Calculated properties

La2ScFeO6 in R-3 (at 20 GPa) was studied in DFT-PBE, where its net magnetic moment μ equals 0.10 μ_B/atom. Ba2Mn2Sb3Bi in Immm (+3% (001) biaxial strain, out-of-plane dimension fixed) was studied in DFT-PBE, where its net magnetic moment μ equals 0.00 μ_B/atom. Within HSEsol, Ba2FeMoO6 in P4/mmm (ordering with P4/mmm symmetry, 33% of pairs unlike) is found to have a net magnetic moment μ of 0.46 μ_B/atom. When Ba2FeMoO6 (cubic double perovskite) is measured, the saturation moment per atom is 0.36 μB (polycrystal, slight Fe/Mo disorder, annealed 1300 C, magnetization). Within DFT-PBE, CaMnSSe in Cm (+1.6% uniaxial strain along [100]) is found to have a net magnetic moment μ of 0.00 μ_B/atom. Within PBE+U, KFeSi2O6 in C2/c is found to have a net magnetic moment μ of 0.00 μ_B/atom. Within DFT-PBE, WVO4 in P21/c (+1.6% (010) biaxial strain, out-of-plane dimension fixed) is found to have a net magnetic moment μ of 0.42 μ_B/atom. TiNbCo6 in P-6m2 ([0001], [1-100] shear strain component = +0.75%) was studied in revTPSS, where its net magnetic moment μ equals 0.00 μ_B/atom. Within DFT-PBEsol, LaMn2Ge2 in I4/mmm ((001) biaxial strain, ε = -4.5%) is found to have a net magnetic moment μ of 0.81 μ_B/atom. In experiments on unstrained LaMn2Ge2 (ThCr2Si2 type, I4/mmm), the saturation moment per atom is 0.6 μB (powder, 4.2 K, at 20 kOe, Faraday method). CuCr4AlS8 in F-43m was studied in BLYP, where its net magnetic moment μ equals 0.86 μ_B/atom. Within r²SCAN+rVV10, CuCrTe2 in P-4m2 (+2% uniaxial strain along [100]) is found to have a net magnetic moment μ of 0.75 μ_B/atom. Co in Fm-3m was studied in AM05, where its net magnetic moment μ equals 1.63 μ_B/atom. When it is measured, the saturation moment per atom is 1.7 μB (fcc, bulk phase value). Ba2FeNbO6 in P4/mmm was studied in DFT-PBE, where its net magnetic moment μ equals 0.43 μ_B/atom. Within PBE+D3(BJ), NbW2ReSe8 in P3m1 (+4.5% shear strain between [11-20] and [1-100]) is found to have a net magnetic moment μ of 0.04 μ_B/atom. cubic LaCrO3 was studied in DFT-r2SCAN (remark: not the ground state), where its net magnetic moment μ equals 0.60 μ_B/atom. Within DFT-PBE, ZrWNi in Imma (spin-polarized, FM) is found to have a net magnetic moment μ of 0.08 μ_B/atom. MnFe2Pt4Ni5 in P4mm was studied in DFT-PBE, where its net magnetic moment μ equals 1.17 μ_B/atom. A freestanding sheet of FeI2 (biaxially strained in plane by +2.4%) was studied in DFT-r2SCAN, where its net magnetic moment μ equals 1.33 μ_B/atom. Within DFT-PBEsol, TaV2MoO6 in R3 (-1% uniaxial strain along [0001]) is found to have a net magnetic moment μ of 0.32 μ_B/atom. Ba2FeTaO6 in P4/mmm was studied in HSEsol (remark: not the ground state), where its net magnetic moment μ equals 0.50 μ_B/atom. NaCu2CrF7 in C2/c was studied in DFT-r2SCAN, where its net magnetic moment μ equals 0.36 μ_B/atom. HfVO4 in Pc (spins ferromagnetic) was studied in DFT-r2SCAN, where its net magnetic moment μ equals 0.17 μ_B/atom. Li2NiZrO4 in C2/m was studied in PBE+U, where its net magnetic moment μ equals 0.25 μ_B/atom. Within PW91, CrSb in P63/mmc (hexagonal wurtzite as starting point) is found to have a net magnetic moment μ of 1.53 μ_B/atom. Na2LiFeF6 in P-3m1 was studied in PBE+U, where its net magnetic moment μ equals 0.50 μ_B/atom. Within HSE03, SbInNi2O6 in R3 (+3% (0001) biaxial strain, out-of-plane dimension fixed) is found to have a net magnetic moment μ of 0.00 μ_B/atom. Within DFT-PBEsol, AuCr2GaO4 in C2/m ((001) biaxial strain, ε = -2%) (remark: not the ground state) is found to have a net magnetic moment μ of 0.72 μ_B/atom. MoV3O8 in C2/m ((001) biaxial strain, ε = -0.75%) was studied in DFT-PBEsol, where its net magnetic moment μ equals 0.29 μ_B/atom. MoFeB in Fmmm was studied in DFT-r2SCAN, where its net magnetic moment μ equals 0.00 μ_B/atom. Within PBE0@PBE, Sr2LaRuO6 in R-3 ((11-20) biaxial strain, ε = -1.5%) is found to have a net magnetic moment μ of 0.30 μ_B/atom. Within DFT-PBEsol, C15 ZrFe2 is found to have a net magnetic moment μ of 0.97 μ_B/atom. Experiment gives it a saturation moment per atom of 1.153 μB (single crystal, 4.2 K, saturation magnetization). fcc Fe in Fm-3m was studied in PW91 (remark: not the ground state), where its net magnetic moment μ equals 1.01 μ_B/atom. When Fe (fcc, Fm-3m) is measured, the saturation moment per atom is 2.5 μB (film, metastable fcc, epitaxial, high-spin, lattice constant 3.65 A). FeZnC2O6 in P-1 was studied in DFT-r2SCAN, where its net magnetic moment μ equals 0.40 μ_B/atom.